Formula	Space group	System	Theory	Remark	Result	experiment
Be2 Zr1	P6/mmm	compare: mixture	RPBE against the same mixture relaxed again	-	RPBE reaction energy for formation from the competing phases 18 meV atom⁻¹	-
hcp Re	P63/mmc	-	r²SCAN	-	V/N 14.7 Å³ per atom	volume = 14.71 Å³/atom (diffraction)
Dy4 Ge1 Mg2 O12 Zr1	P-1	-	r²SCAN+rVV10	-	V/N 11.4 Å³ per atom	-
Mg2 O6 Sb1 Tl1	R3	-	r²SCAN+rVV10	-	density ρ 6.86 g/cc; signed distance to the hull of all other phases (positive above) 8 meV atom⁻¹; energy of cohesion 4.62 eV atom⁻¹	-
B2 Mo1 Te4	P-6m2	-	r²SCAN+rVV10	-	incompressibility 41 GPa	-
cobalt monogermanide (CoGe)	Pnma	-	r²SCAN	-	V/N 13.1 Å³ per atom	-
kesterite Ag<sub>2</sub>ZnSiSe<sub>4</sub>	-	-	r²SCAN with the gap of HSE06, with independent particles	-	optical constant k of the film at 248 nm 1.38; film RI at 248 nm 2.85	-
Cu1 Mg2 Pd1 Sb1 Sn1	R3m	-	r²SCAN+rVV10	-	V/N 20.0 Å³ per atom	-
BiMnSnO5	Pbam	-	r²SCAN+U	-	net magnetization 0.00 μB/atom	-
C2 Mo2 V1	R-3m	-	r²SCAN	-	shear elastic modulus 127 GPa; Young's modulus E 332 GPa	-
pyrite-type MgSe<sub>2</sub>	-	-	Meep, on r²SCAN with the gap of HSE06	-	polarization extinction ratio (PER) of the wire grid at 193 nm 35.4 dB; WGP transmittance at 193 nm 19 %	-
indium(II) sulfide (InS)	Fm-3m	-	r²SCAN	-	formation enthalpy -0.54 eV atom⁻¹	InS (Pnnm): formation enthalpy = -32 kcal/mol (298 K)
As1 B2 P1	I-42d	-	r²SCAN	-	ion-clamped dielectric constant (r²SCAN) 9.12	-
wurtzite beryllium selenide	-	-	r²SCAN	-	density ρ 4.23 g/cc; signed distance to the hull of all other phases (positive above) 7 meV atom⁻¹; energy of cohesion 4.10 eV atom⁻¹	BeSe (F-43m): cohesive energy = 725 kJ/mol, or 3.76 eV per atom (heats of formation); BeSe (sphalerite, F-43m): density = 4.315 g/cm³
Bi1 Se2 Sn1	P4/mmm	(201) slab	r²SCAN+rVV10	-	specific surface energy 0.08 J/m²	-
Al11 B1 Ge4 Mg4 N20	P1	-	r²SCAN	without LO-TO splitting	highest Γ-point phonon frequency 906 cm⁻¹	-
Ba1 Bi2 Mg2	P-3m1	temperature: 300	r²SCAN	-	c-axis lattice thermal conductivity at 300 K from the Boltzmann transport equation with r2SCAN 6.30 W/m·K	-
Nb1 O5 Ru1	P-1	-	HSE	-	calculated band-gap energy 1.99 eV	-
Cl8 S3 Se1 Sn2 Zn4	P2/c	-	r²SCAN+rVV10	-	net magnetization 0.00 μB/atom	-
A15 Ta<sub>3</sub>Sb	-	(221) slab	r²SCAN	-	specific surface energy 2.14 J/m²	-
MoBO3	R-3c	temperature: 300, grain: 20	Boltzmann equation in r²SCAN+U	-	r2SCAN+U BTE mode-averaged phonon linewidth normalized by frequency at 300 K 0.58 %; relative contribution of phonon coherences to the lattice thermal conductivity at 300 K (BTE, r2SCAN+U) 0.81 %	-
Sr3Cu4O8	P21/c	-	r²SCAN+U	-	shear elastic modulus 36 GPa; Young's modulus E 96 GPa	-
Sb2S3	R-3m	-	r²SCAN+rVV10	-	shear elastic modulus 22 GPa; Young's modulus E 56 GPa	-
AgIn3	Pm-3m	(210) surface	GGA-PBEsol	-	E<sub>vac</sub> − E<sub>F</sub> 4.05 eV	-
Lu2Ir5InB2	P4/mbm	gap: HSE06	Meep, on PBEsol	-	best focus (BF) difference between two pitches on the photomask 4.9 nm; dense L/S contrast of the mask 96.4 %	-
O6 Pt2 Ti1	Pnnm	-	r²SCAN+U	-	relative weight of four-phonon processes in the scattering of heat-conducting phonons at 300 K (r2SCAN+U Boltzmann transport) 5.7 %; ratio of lattice thermal conductivity to linear thermal expansion coefficient at 300 K (r2SCAN+U) 4.29 MW/m	-
Ag2 Ge1 Hg1 S1 Te3	Cm	-	r²SCAN+rVV10	-	density ρ 6.48 g/cc; signed distance to the hull of all other phases (positive above) 37 meV atom⁻¹; energy of cohesion 2.84 eV atom⁻¹	-
Cs2 S1 Te2	Pnma	(011) slab	r²SCAN	-	specific surface energy 0.14 J/m²	-
MgSb2O4	P42/mbc	temperature: 900, bands: hse06, carriers: holes, doping: 19	AMSET without the carriers' screening of phonons (r²SCAN's bands fitted to HSE06's, with spin-orbit coupling)	-	hole mobility at 900 K (AMSET) 1 cm²/Vs; hole mobility μ<sub>h</sub> at 900 K along the second-highest-mobility axis (AMSET) 1 cm²/Vs; Fröhlich scattering fraction for holes in the impurity-free crystal at 900 K 98 %; intrinsic hole–polar-phonon scattering rate at 900 K 672.7 per ps; hole mobility at p = 10¹⁹ cm⁻³ and 900 K (AMSET) 1 cm²/Vs; AMSET-predicted p-type electrical conductivity at a carrier density of 10¹⁹ cm⁻³ and T = 900 K 2 S/cm	-
Cu2 Se4 Ti1 Zn1	P-42m	-	HSE	-	calculated band-gap energy 1.74 eV	-
Bi4As2Se3	P-3m1	-	HSE	-	calculated direct band gap 0.61 eV	-
Au1 P3 Si2	Imm2	(001) slab	r²SCAN	-	specific surface energy 0.70 J/m²	-